Computed values

## tetragonal ZnSe [P4/nmm, #129], +3% biaxial (001) strain at constant perpendicular cell length
r2SCAN+D3(BJ) results
calculated smallest direct gap: 1.618 eV
experiment: unstrained ZnSe (cubic, F-43m): band gap = 2.6 eV

## tetragonal ZrTi₃O₈ [P4̄m2, #115], -3.6% biaxial (110) strain at constant perpendicular cell length
GFN1-xTB (tight binding) results
me*: 1.04 mₑ

## HfTi3Si4 [Pmmm], at 5 GPa
rVV10 results
D(E) averaged from about 0.2 eV below to about 0.2 eV above EF: 0.497 states/eV per atom

## alpha-LiBi
DFT-r2SCAN results
average volume per atom: 24 A^3/atom

## tetragonal SnZnTe₂ [P4mm, #99]
LDA (VWN) results
calculated band-gap energy: 0.0 eV

## NbRu [P4/mmm]
DFT-PBEsol results
D(E) averaged from about 0.2 eV below to about 0.2 eV above EF: 1.154 states/eV per atom
Fermi velocity averaged over the Fermi surface: 4.680 10⁵ m/s

## Zr2HfSnTe8, sheet, -1.6% biaxial strain in its plane
DFT-PBE results
WF: 5.1 eV

## cubic Rb₃NaMg₄F₁₂ [Im3̄m, #229], +2.25% biaxial (111) strain at constant perpendicular cell length
DFT-PBE results
me*: 0.50 mₑ

## Eu2SnTiO6 [P4/mmm]
MACE-MPA-0 (machine-learned potential) results
remark: without LO-TO splitting
highest optical phonon frequency at Γ: 730 cm-1

## orthorhombic TiCr₃N₂ [Imm2, #44]
PET-OMat-S (machine-learned potential) results
remark: doubtful: it relaxed to a cell whose proportions differ from the given one's by over 8%
softest optical mode frequency at q = 0 (negative if unstable): -134.2 cm-1

## rhombohedral Ga₆AlP₃As₄ [R3m, #160]
DFT-PBEsol results
reciprocal of the direction-averaged inverse hole effective mass: 0.165 mₑ

## orthorhombic WMo₂ReS₈ [Pmm2, #25]
r2SCAN+D3(BJ) results
calculated band-gap energy: 0.0 eV

## trigonal TiPt₃Al₂ [P3̄m1, #164]
PET-OMat-S (machine-learned potential) results
bulk elastic modulus: 176 GPa

## AgCd2FeO4 [P2/m]
DFT-PBEsol results
lattice parameter a: 5.650 Å
unit-cell parameter b: 3.115 Å
c: 5.802 Å
theoretical density: 7.576 g/cm3
average distance from each atom to its closest neighbor: 2.106 Å
lattice angle β of the conventional cell: 103.7 °

## trigonal ZrPtSSe₃ [P3m1, #156]
r2SCAN+rVV10 results
D(E) averaged from about 0.2 eV below to about 0.2 eV above EF: 0.099 states/eV per atom

## MnP-type CrP
DFT (LDA) results
D(E) averaged from about 0.2 eV below to about 0.2 eV above EF: 0.792 states/eV per atom

## tetragonal Ni₅Cd₄Ga [P4/m, #83]
DFT-PBE results
average volume per atom: 15 A^3/atom

## wurtzite BAs [P6₃mc, #186], (0001) in-plane biaxial strain of -1.2%
DFT-PBEsol results
strain perpendicular to the (0001) plane: 0.191 %

## hexagonal VNb₂CN₂ [P6̄m2, #187]
DFT (LDA) results
E_form: -1.2 eV per atom

## trigonal HgCdSTe [P3m1, #156]
DFT (LDA) results
E_form: -0.3 eV per atom

## In4TeSeS2 [P3m1]
MACE-MPA-0+D3(BJ) (machine-learned potential) results
softest optical mode frequency at q = 0 (negative if unstable): 17.81 cm-1

## T1-phase NaNbO₃, (001) in-plane biaxial strain of -3%
PET-MAD-S 1.6 (machine-learned potential) results
average volume per atom: 11 A^3/atom
experiment: unstrained NaNbO3 (Pbcm): volume = 11.92 Å³/atom (diffraction)

## monoclinic Na₂CO₃ [C2/m, #12], (100) in-plane biaxial strain of +1.2%
revPBE+D3(BJ) results
strain energy: 1.091 meV per atom
mean in-plane stress σ∥ (positive = tensile): 1.250 GPa

## SnGeTe₂, sheet
DFT-PBE results
calculated smallest direct gap: 0.782 eV